Compound & Space group & Method & Result & lab value \\
\hline
As4 Hf2 Pd4 Ti1 & #6 & DFT-r2SCAN & mean Bader basin volume V$_{Bader}$ of Hf 13.7 Å3; mean Bader basin volume V$_{Bader}$ of Ti 10.8 Å3; mean Bader basin volume V$_{Bader}$ of Pd 18.0 Å3; mean Bader basin volume V$_{Bader}$ of As 20.7 Å3 & - \\
Rb2Cu2TiS4 & P42/mcm & DFT-r2SCAN & electronic band gap at the r2SCAN level without SOC 1.85 eV & band gap = 2.19 eV (optical absorption) \\
La1 Ni4 Sc1 & #216 & DFT-r2SCAN & imaginary part of the interband dielectric function at 3 eV 16; imaginary part of the interband dielectric function at 5 eV 6.9 & - \\
ordered YIn$_{0.5}$Ga$_{4.5}$ & #123 & DFT-r2SCAN & worst-axis ρ$_{0λ}$ 14.7 ×10⁻¹⁶ Ω m² & - \\